DFT results

As measured, NbP (I41md) has a C11 of 350 GPa (tetragonal non-centrosymmetric, single crystal, 77 K, ultrasound pulse-echo) and a C33 of 280 GPa (tetragonal, 1.8 K, ultrasound pulse-echo with density).
Task: estimate the PBEsol result for tetragonal NbP (space group I4_1md, No. 109).
Answer: Hill-averaged shear modulus GH 110.6 GPa, E_Hill 280.8 GPa, c11 346.6 GPa, c12 169.4 GPa, c13 137.3 GPa and c33 268.8 GPa